KAg2BiCl6 in No. 148 by PBEsol => static k value 10.1
marcasite-type ruthenium dinitride, under an applied pressure of 3 GPa by HSE06 => calculated bandgap energy 0.00 eV
Ba2ZnO2Br2 in No. 12, constrained to the Sr2ZnO2Br2 lattice by r2SCAN => static k value 8.7
La4S2TeSeH4 in No. 12, +0.8% biaxial strain parallel to (001) by PBEsol => E_strained − E_unstrained 1.262 meV/atom, mean in-plane stress σ∥ (positive = tensile) 1.323 GPa
Rb2AgRhH6 in No. 164 by PBEsol (remark: without LO-TO splitting) => highest Γ-point phonon frequency 1823 1/cm
bismuth fluoride in No. 63 by r2SCAN => calculated smallest valence-to-conduction band gap at the same k-point 5.504 eV
SrNiAuAg in R3m by OFR2 => electronic DOS in a window of about ±0.2 eV centered on the Fermi energy 0.517 states/eV per atom, avg. Fermi velocity vF 5.298 10⁵ m/s
SrO3 in No. 41, under an applied pressure of 5 GPa by HSE06 => calculated smallest valence-to-conduction band gap at the same k-point 4.572 eV
TiSnS3Te in No. 156 by LDA => electronic DOS in a window of about ±0.2 eV centered on the Fermi energy 0.612 states/eV per atom
Lu2Zr2Se7 in No. 227 by r2SCAN => volume per atom 26.6 Å3/atom
La2PtPd in Fm-3m by PET-OMAD-S (machine-learned potential) => longitudinal wave velocity of the polycrystalline aggregate 3.045 km s⁻¹, S-wave velocity of the polycrystalline material 0.947 km s⁻¹, Debye temperature ΘD from the average sound velocity 111.8 K
α-tin(II) sulfide by GW (G0W0@r2SCAN) => calculated bandgap energy 1.44 eV; vs measured: band gap 1.16 eV (orthorhombic (GeS-type, Pnma), single crystal, 20 K, x-polarised optical absorption)
RbK2TlBr4 in No. 10 by WC => electron effective mass m* 0.57 m0
Mg2HgZnTe4 in No. 115 by PBEsol => electron effective mass m* 0.10 m0
MgPt6Cu in Fm-3m by LDA => volume per atom 14.3 Å3/atom
Na3TeF in Pm-3m, -0.8% biaxial strain in the (001) plane by WC => volume per atom 20.4 Å3/atom
Sr2ZrTiO6 in No. 12, -1.6% biaxial strain parallel to (001) by MACE-MPA-0+D3(BJ) (machine-learned potential) => E_strained − E_unstrained 6.269 meV/atom, mean in-plane stress σ∥ (positive = tensile) -4.876 GPa
Ba2P in I41/amd by HSE06 => elastic stiffness constant C33 20.43 GPa, elastic stiffness constant C44 9.28 GPa, Voigt-Reuss-Hill Poisson ratio ν_VRH 0.258, longitudinal wave velocity of the polycrystalline aggregate 3.096 km s⁻¹, S-wave velocity of the polycrystalline material 1.768 km s⁻¹, Debye temperature ΘD from the average sound velocity 160.0 K
Ba3Y in Pmm2 by r2SCAN => electronic DOS in a window of about ±0.2 eV centered on the Fermi energy 1.595 states/eV per atom, ħω_p (directional average) 2.141 eV, mean ρ0 × λ over crystal directions 28.97 10⁻¹⁶ Ω m²
YCoAl2 in Cmcm by HSE06 => ΔHf -0.43 eV/atom
Zr4S3Se2Te3 in No. 156 by rVV10 => electronic DOS in a window of about ±0.4 eV centered on the Fermi energy 0.515 states/eV per atom
MgNbPt2 in No. 123 by AM05 => wavenumber of the lowest-lying optical phonon at the Brillouin zone centre (negative if imaginary) 92.55 1/cm
Mg2La2Pd in No. 139, +1.5% biaxial strain parallel to (001) by PET-MAD-S 1.6 (machine-learned potential) => wavenumber of the lowest-lying optical phonon at the Brillouin zone centre (negative if imaginary) 35.28 1/cm
Ga2Sc3N5 in No. 12 by HSE06 => calculated density 5.412 g/cm3, mean distance to the closest neighbouring atom 2.146 Å, cell length a 10.30 Å, unit-cell parameter b 3.113 Å, unit-cell parameter c 7.558 Å, cell angle beta (conventional cell) 119.3 degrees